## Hf3TiP4, (11-20) film, about 7 Å thick
HSEsol results
calculated band gap: 0.00 eV

## Hf3Zr3CoSb2 (P-62m)
r2SCAN meta-GGA results
density of states within about 0.4 eV of the Fermi level: 0.748 states/eV per atom

## Ta2O5 (Cmmm, no. 65), Pd_Ta, 1 of 8 replaced
WC results
remark: doubtful: it includes the strain energy of another functional's geometry
substitution energy: 11.24 eV

## TaW3Mo4 (P2/m)
PET-OMat-S (machine-learned potential) results
elastic Debye temperature: 373.6 K

## Al6Cu2Ni3Co (Amm2, no. 38), V_Ni⁰ (site 3 of 3), supercell size: 24 atoms
DFT-LDA results
density of states within about 0.4 eV of the Fermi level: 0.408 states/eV per atom

## AlMn2B2 MAB phase
MVS results
density of states within about 0.4 eV of the Fermi level: 0.590 states/eV per atom
spin polarisation near the Fermi level: -24.46 %
largest spin moment on one atom: 2.401 μB
experimental value: ordered moment 0.71 μB (for Mn, 1.6 K, neutron powder diffraction)

## Co3FeSc2, film, in (10-10) orientation,, thickness ≈ 8 Å, indices referred to the ordered cell
HSE06 hybrid DFT results
density of states within about 0.2 eV of the Fermi level: 0.317 states/eV per atom
spin polarisation near the Fermi level: 21.19 %
largest spin moment on one atom: 2.983 μB

## AuLiP2 (C2/m, no. 12), Sb_P, 8.33% Sb-doped
HSE06 hybrid DFT results
lattice constant a: 9.296 Å
lattice constant b: 3.322 Å
lattice constant c: 5.725 Å
mean distance from the doped site to its 6 nearest neighbours: 2.716 Å
change in volume per atom: 2.771 %

## SnGaMg14 (P4/mmm, no. 123), Ga_i⁰, supercell size: 32 atoms
r²SCAN-L results
density of states within about 0.4 eV of the Fermi level: 0.389 states/eV per atom

## CdAs2(1 0 0) (P21/c, no. 14), 9.6 Å thick
HSE12s results
calculated smallest direct gap: 1.164 eV

## InAu5Ge (P4/mmm, no. 123), Zn_In, 1 of 4 replaced
PET-OMat-S (machine-learned potential) results
substitution energy: 0.01 eV

## Ga5Pd (I4/mcm, no. 140), Ni_Pd, 1 of 4 replaced
GGA-PBEsol results
remark: doubtful
density of states within about 0.4 eV of the Fermi level: 0.250 states/eV per atom

## FeZr6Sb2 (P-62m, no. 189), Ti_Zr (13-fold site), 2.78% Ti-doped
HSE06 hybrid DFT results
remark: doubtful: the cells may differ in a second way, such as a distortion that only some of them made, so their differences needn't come from the stated change
density of states within about 0.4 eV of the Fermi level: 0.591 states/eV per atom

## Ga6Cu6Zr (Immm, no. 71), Mn_Cu (site 1 of 2), 16.7% Mn-doped
HSE06 hybrid DFT results
density of states within about 0.4 eV of the Fermi level: 0.240 states/eV per atom
spin polarisation near the Fermi level: -14.82 %
net spin moment of the cell: 4.106 μB
largest spin moment on one atom: 3.987 μB

## LiAl5S4Se4 (P-42m)
PET-OMAD-S (machine-learned potential) results
bulk modulus: 38 GPa

## La2AgGa2 (P4/mbm)
PET-OMAD-S (machine-learned potential) results
remark: without LO-TO splitting
top optical phonon: 169 cm-1